Simulation summary

Crystal, Space group, Case, measured, Method, Remark, Result
NaFeO6I, "P312, No. 149", at 5 GPa, -, LDA+U, -, maximum local spin moment 3.555 Bohr magnetons
vanadium(III) chloride, "C2/c, No. 15", at 2 GPa, -, HSE06+D3(BJ), -, maximum local spin moment 1.915 Bohr magnetons
Zr4FeN2, "Cmcm, No. 63", spins ferromagnetic, -, HSEsol, doubtful, maximum local spin moment 2.196 Bohr magnetons
Sr2FeCuO4, C2/m, at 4.5 GPa, -, DFT-r2SCAN, -, maximum local spin moment 2.595 Bohr magnetons
TlCdCrBr6, "P312, No. 149", on the lattice of TlCdCrCl6, -, sX-LDA, -, maximum local spin moment 3.399 Bohr magnetons
NiWO4, P2/c, +4.5% uniaxial strain along [010], "NiWO4 (P2/c): ordered moment 2.25 μB (for Ni, by neutron diffraction, on a single crystal)", DFT-HSE06, -, maximum local spin moment 1.748 Bohr magnetons; E(ε) − E(0) 11.32 meV per atom; σ_uniaxial (tensile > 0) 7.593 GPa
Er2CF2, "P-3m1, No. 164", -, -, B1WC, -, maximum local spin moment 2.922 Bohr magnetons
Mg2Mn2S3Se, "Cm, No. 8", +3% uniaxial strain along [001], -, MS2, -, maximum local spin moment 4.353 Bohr magnetons
CrPtF6, "P-1, No. 2", spins alternating (010) planes, -, HISS, -, maximum local spin moment 2.508 Bohr magnetons
Ag2CuF4, "Cmce, No. 64", -, -, DFT-HSE06, -, maximum local spin moment 0.768 Bohr magnetons
Sc3FeO6, "Cmc21, No. 36", -, -, DFT-PBEsol, not the ground state, maximum local spin moment 3.763 Bohr magnetons; median optical excitation energy 6.724 eV
Ba2FeO5, "I4mm, No. 107", spins parallel, -, DFT-HSE06, -, maximum local spin moment 2.482 Bohr magnetons
CsCrSO6, "P312, No. 149", on the lattice of CsMoSO6, -, LAK, -, maximum local spin moment 1.453 Bohr magnetons
La2CuN3, Immm, "+2.4% biaxial strain in the (100) plane, other dimensions held", -, DFT-r2SCAN, -, maximum local spin moment 0.144 Bohr magnetons; E(ε) − E(0) 18.63 meV per atom; average in-plane stress (tensile positive) 7.754 GPa
PuGe2, "C2/c, No. 15", +0.75% uniaxial strain along [001], -, DFT-PBEsol, -, maximum local spin moment 4.944 Bohr magnetons
MnPt2Se6, "C2/m, No. 12", spins alternating (001) planes, -, DFT-HSE06, -, maximum local spin moment 3.732 Bohr magnetons
Tl4MnSnF12, "R-3m, No. 166", at 8 GPa, -, DFT (LDA), -, maximum local spin moment 2.762 Bohr magnetons
CuSnO2, C2/m, -1.5% biaxial strain in the (010) plane, -, HSE12, -, maximum local spin moment 0.740 Bohr magnetons
β1-potassium hexafluorouranate(IV), -, -, -, DFT-HSE06, -, maximum local spin moment 1.967 Bohr magnetons
rhombohedral perovskite lanthanum chromium oxide, -, -3% biaxial strain in the (10-10) plane, "unstrained LaCrO3 (Pnma): ordered moment 2.8 μB (powder, for Cr, neutron diffraction)", DFT-PBEsol, -, maximum local spin moment 2.486 Bohr magnetons; E(ε) − E(0) 21.97 meV per atom; average in-plane stress (tensile positive) -10.52 GPa
ScMnCl5, "C2/c, No. 15", spins up-down-up-down, -, DFT-HSE06, -, maximum local spin moment 4.285 Bohr magnetons; energy relative to the solution from a ferromagnetic initial guess -2.079 meV per Mn atom
La2ScFeO6, P-6m2, -, -, SOGGA, -, maximum local spin moment 3.907 Bohr magnetons
C8H5NiS5, "P21, No. 4", at 1.5 GPa, -, HISS, -, maximum local spin moment 0.616 Bohr magnetons
RuCuF6, "P-31c, No. 163", -, -, BEEF-vdW, -, maximum local spin moment 1.727 Bohr magnetons